## Fe3Co3PdNi5 (No. 25), at 16 GPa
LDA results
magnetic moment: 1.29 Bohr magnetons per atom

## IrCoAl2 (No. 123), +1% biaxial strain in the (001) plane
r²SCAN+SOC results
magnetic moment: 0.10 Bohr magnetons per atom

## L10 PtMn, +2% biaxial strain in the (100) plane
AM05 results
magnetic moment: 0.00 Bohr magnetons per atom

## Pt2CoAl2 (No. 139), on the lattice of Ru2CoAl2
r2SCAN results
magnetic moment: 0.39 Bohr magnetons per atom

## CrPtPdNi (No. 10)
WC results
remark: not the ground state
magnetic moment: 0.84 Bohr magnetons per atom

## Fe3CoPd4 (P4/mmm)
r2SCAN results
magnetic moment: 1.57 Bohr magnetons per atom

## Co4CuAg (No. 123)
WC results
magnetic moment: 1.06 Bohr magnetons per atom

## CsMnBr3 (No. 194), +2% biaxial strain in the (0001) plane
PBEsol results
remark: not the ground state
magnetic moment: 1.00 Bohr magnetons per atom

## WCo3 (No. 166)
PBEsol results
magnetic moment: 0.15 Bohr magnetons per atom

## LaCrSi (No. 129)
BLYP results
magnetic moment: 0.81 Bohr magnetons per atom

## EuCuSF (No. 129)
r²SCAN+SOC results
magnetic moment: 1.74 Bohr magnetons per atom

## MoPtCo (No. 11)
HSE06 results
magnetic moment: 0.54 Bohr magnetons per atom

## GdNb2Al4 (No. 139)
PBEsol+U results
magnetic moment: 1.05 Bohr magnetons per atom

## FeCo2Ni (No. 119), -0.8% biaxial strain in the (001) plane
PBEsol results
magnetic moment: 1.57 Bohr magnetons per atom

## MgMnSe2 (No. 115)
LDA results
magnetic moment: 1.25 Bohr magnetons per atom

## GdCdAsO (No. 129), -0.8% biaxial strain in the (001) plane
PBEsol+SOC results
magnetic moment: 1.74 Bohr magnetons per atom

## ZrCrSb (No. 62), +1.6% uniaxial strain along [010]
TM results
magnetic moment: 0.00 Bohr magnetons per atom

## Ru3Co2Ag5 (R-3m)
PBEsol results
magnetic moment: 0.55 Bohr magnetons per atom

## HfMn2Zn3 (No. 123)
HSE03 results
magnetic moment: 0.00 Bohr magnetons per atom

## Ca2Co2Cu (No. 71), spins parallel
r2SCAN results
remark: doubtful
magnetic moment: 0.43 Bohr magnetons per atom

## Fe5B2Si (I4/mcm), +0.8% uniaxial strain along [100]
r2SCAN results
magnetic moment: 1.41 Bohr magnetons per atom
expt.: unstrained Fe5B2Si (tetragonal Cr5B3 type, I4/mcm): saturation moment per atom = 1.133 μB (ceramic, 5 K, SQUID magnetometry)

## NiRe2O8 (No. 147), spins up-up-down
SCAN+rVV10 results
magnetic moment: 0.06 Bohr magnetons per atom

## C16H28CuN2O2 (No. 15)
PBEsol+SOC results
magnetic moment: 0.02 Bohr magnetons per atom

## CrPd12 (No. 204)
HSE06 results
remark: not the ground state
magnetic moment: 0.01 Bohr magnetons per atom